monoclinic Co3Ni3Sn4Te3S (space group Cm) by SevenNet-l3i5 (machine-learned potential) => shear modulus (Hill average) 23.47 GPa, Young's modulus (Hill average) 61.36 GPa, highest zone-centre vibration of the computed cell 371.4 cm⁻¹
Al2S3 (space group R-3c) by r²SCAN+rVV10 => shear modulus (Hill average) 60.51 GPa, Young's modulus (Hill average) 153.0 GPa, elastic constant C11 196.3 GPa, elastic constant C12 73.42 GPa, elastic constant C13 58.77 GPa, elastic constant C33 200.6 GPa
orthorhombic Ni2GaAs (space group Pmc2_1) by PET-OMat-S (machine-learned potential) => shear modulus (Hill average) 49.98 GPa, Young's modulus (Hill average) 132.3 GPa
rhombohedral ordered InSe0.5S0.5 (space group R3m) by PET-MAD-S 1.6+D3(BJ) (machine-learned potential) => shear modulus (Hill average) 16.34 GPa, Young's modulus (Hill average) 41.72 GPa, elastic constant C11 75.67 GPa, elastic constant C12 26.95 GPa, elastic constant C13 13.51 GPa, elastic constant C33 40.05 GPa
cubic Ba (space group Im-3m) by PET-MAD-S 1.6 (machine-learned potential) => shear modulus (Hill average) 6.53 GPa, Young's modulus (Hill average) 15.68 GPa, elastic constant C11 14.10 GPa, elastic constant C12 6.02 GPa, elastic constant C44 9.02 GPa, Poisson's ratio (Hill average) 0.200 [measured: shear modulus = 4.9 GPa (bcc), Young's modulus = 12.85 GPa (bcc (A2), 298 K), C11 = 12.6 GPa (single crystal), C12 = 8 GPa (single crystal), C44 = 9.5 GPa (300 K, inelastic neutron scattering), Poisson's ratio = 0.28 (bcc)]
rhombohedral Ca2F3Cl (space group R3m) by PET-MAD-S 1.6 (machine-learned potential) => shear modulus (Hill average) 25.58 GPa, Young's modulus (Hill average) 65.97 GPa, elastic constant C11 98.47 GPa, elastic constant C12 37.81 GPa, elastic constant C13 34.25 GPa, elastic constant C33 68.91 GPa
Cu2AgTaS2Te2 (space group P2) by PET-OMat-S (machine-learned potential) => shear modulus (Hill average) 18.24 GPa, Young's modulus (Hill average) 45.53 GPa, highest zone-centre vibration of the computed cell 388.6 cm⁻¹, energy of mixing from Cu3TaS2Te2 and Ag3TaS2Te2 in the Cmm2 structure -9.626 meV/atom
monoclinic In5GaAs2N4 (space group Cm) by MACE-MPA-0 (machine-learned potential) => shear modulus (Hill average) 32.04 GPa, Young's modulus (Hill average) 86.05 GPa, highest zone-centre vibration of the computed cell 487.6 cm⁻¹, energy of mixing from In5GaAs6 and In5GaN6 in the Cm structure 103.6 meV/atom, Poisson's ratio (Hill average) 0.343, Vickers hardness (empirical estimate) 4.837 GPa
monoclinic SnSiGe2O8 (space group C2) by MACE-MPA-0 (machine-learned potential) => shear modulus (Hill average) 22.22 GPa, Young's modulus (Hill average) 45.80 GPa, highest zone-centre vibration of the computed cell 988.3 cm⁻¹
K2PdAs2 (space group Cmcm) by PET-OMat-S (machine-learned potential) => shear modulus (Hill average) 10.81 GPa, Young's modulus (Hill average) 27.10 GPa, Poisson's ratio (Hill average) 0.254, longitudinal speed of sound in a polycrystal 2.939 km/s, transverse speed of sound in a polycrystal 1.688 km/s, elastic Debye temperature 181.1 K
YNbO4 (space group P2/c) by SevenNet-0 (machine-learned potential) => shear modulus (Hill average) 56.37 GPa, Young's modulus (Hill average) 148.3 GPa, Poisson's ratio (Hill average) 0.316, longitudinal speed of sound in a polycrystal 6.246 km/s, transverse speed of sound in a polycrystal 3.242 km/s, elastic Debye temperature 463.2 K
Al4N3F3 (space group C2) by PET-MAD-S 1.6+D3(BJ) (machine-learned potential) => shear modulus (Hill average) 92.44 GPa, Young's modulus (Hill average) 229.1 GPa, Poisson's ratio (Hill average) 0.239, longitudinal speed of sound in a polycrystal 8.675 km/s, transverse speed of sound in a polycrystal 5.078 km/s, elastic Debye temperature 789.1 K